First-principles data

Q: What does MACE-MPA-0+D3(BJ) (machine-learned potential) give for Br1 Hf2 I3 Se4 (space group P1)?
A: The G_VRH is 15.10 GPa, the E_Hill is 37.84 GPa, the maximum phonon frequency at Γ (simulation cell) is 289.1 cm⁻¹, the energy relative to the composition-weighted average of HfSe2I2 and HfSe2Br2 in their C2/m forms is 4.402 meV per atom and the Poisson's ratio (Voigt–Reuss–Hill average) is 0.253.

Q: What does PET-MAD-S 1.6 (machine-learned potential) give for the titanium tin sulfide TiSn3S8 (space group R-3m)?
A: The ΔHf is -0.75 eV/atom.

Q: What does PBEsol give for Cd3 Hg1 Se3 Te1 (space group Cm)?
A: The ΔHf is -0.43 eV/atom.

Experiment gives Zr3Sn (Pm-3n) a volume of 22.31 Å³/atom (diffraction).
Task: estimate the LDA result for the Zr-Sn compound Zr3Sn (space group P63/mmc).
Answer: volume per atom 21.1 Å³ per atom